Calculated properties

With PBE+D3(BJ), we obtain for WMoSe4 (space group C2/m) (-3% uniaxial strain along [010]) a hole mass (harmonic mean over directions) of 0.987 m_e, an energy relative to the unstrained cell of 11.37 meV/atom and a uniaxial stress, positive in tension of -6.276 GPa.

With DFT-r2SCAN, we obtain for Pt2ZnSe3 (space group P-3m1) a density of states within about 0.4 eV of the Fermi level of 0.131 states/eV per atom.

With DFT-PBE, we obtain for trigonal Te a lattice constant a of 4.496 Å, a lattice constant c of 5.943 Å and a density of 6.111 g/cm³. When it is measured, a = 4.457, c = 5.927 Å (hexagonal) and the density is 6.25 g/cm³ (metallic, 293 K).

Calculations on BaSc2ZrO6 (space group No. 155) with DFT-r2SCAN yield a volume of 13.2 Å³/atom.

With DFT-PBEsol, we obtain for AlGa3O6 (space group Cm) a computed smallest direct gap of 2.681 eV. In experiments on Al0.5Ga1.5O3 (alloy, monoclinic beta, C2/m), the band gap is 5.15 eV (film, XPS energy loss onset).

With DFT-PBE, we obtain for NbTaN2 (space group No. 164) (lattice fixed to that of HfTaN2) a lowest optical phonon at the zone centre (negative if imaginary) of 155.1 cm⁻¹.

With HSE06@PBE, we obtain for GeSi5N8 (space group No. 6) a computed band gap of 5.44 eV.

With DFT-PBEsol, we obtain for Na3AsSe4 (space group No. 114) (+2.25% biaxial strain parallel to (001), zero out-of-plane strain) a hole mass (harmonic mean over directions) of 0.758 m_e, an energy relative to the unstrained cell of 2.863 meV/atom and a mean in-plane stress, positive in tension of 1.077 GPa.